formula  symmetry  system  method  cell volume per atom [Å^3/atom]  experiment
CsKO2Tl2  Cm  -  N12  27.0  -
Al3Au4  I4/mmm  -  HSE  16.4  -
Ag2Zn2AlGaS6  P1  -  HSE  21.1  -
InMgPdRu  F-43m  -1.6% biaxial strain in the (111) plane  r2SCAN-L  15.9  -
Mo7Ti  P4/mmm  -2% biaxial strain in the (001) plane  r²SCAN  15.2  -
Pt2Ta5Zr  P-4m2  -  GGA-PBEsol  17.3  -
BCTi2  Amm2  -  SevenNet-l3i5 (machine-learned potential)  10.1  -
CsRb2LiF4  Imm2  -  PET-MAD-S 1.6 (machine-learned potential)  20.1  -
Al3N2P  P3m1  -  r²SCAN  13.3  -
CaMg3O4  Cmmm  -  HSE  10.4  -
O2Rb2Sr  P-3m1  -  SevenNet-l3i5 (machine-learned potential)  26.9  -
B33 NiTi  Cmcm  -1.5% biaxial strain in the (001) plane  LDA  12.7  unstrained NiTi (P21/m): volume = 13.70 Å³/atom (diffraction)
Mo5Ti3  Im-3m  -  optB88-vdW  15.7  -
Ga2In4P3Sb3  Pmm2  -  r2SCAN+D4  27.8  -
NbPt2  Immm  -  BLYP  17.1  volume = 15.60 Å³/atom (diffraction)
AlBGaInP4  Pm  -  HSE  19.2  -
MgNb2Ni3  P4/mmm  -  r²SCAN  13.9  -
MoNb4TaW6  I4/mmm  -  HISS+SOC  16.4  -
AuHf4Ir  P4/mmm  -  HSE  19.7  -
BaLa2O4  Cmcm  -  HSE  18.3  -
gallium niobate (GaNbO4)  C2/m  +4.5% biaxial strain in the (010) plane  HSE  13.0  unstrained GaNbO4 (C2): volume = 12.59 Å³/atom (diffraction)
SnTi3  Cmcm  -  HSE03  17.7  -
β-GaS  P63/mmc  +2.25% uniaxial strain along [0001]  r2SCAN+D4  21.9  unstrained GaS (P63/mmc): volume = 21.57 Å³/atom (diffraction)
Pb3S2Se4Sn3  P-3m1  -  PET-OMAD-S (machine-learned potential)  26.4  -
AgKTe  P4/nmm  -  GGA-PBEsol  29.3  -
ordered Mg0.875Zn0.125  Fm-3m  -  GGA-PBEsol  21.3  -
FrGaS2  C2/c  -  PET-MAD-S 1.6+D3(BJ) (machine-learned potential)  32.2  -
Al2Mg3Pd4  P-3m1  -  r²SCAN  15.4  -
Ba2F6Sn  Immm  -  MS0  18.6  -
AlB2N3  P3m1  at 10 GPa  GGA-PBEsol  7.1  -
KNO2  Imm2  -  r²SCAN  18.4  KNO2 (Cm): volume = 18.41 Å³/atom (diffraction)
F4SbTl  C2  -  MACE-MPA-0 (machine-learned potential)  23.4  F4SbTl (P21/c): volume = 18.04 Å³/atom (diffraction)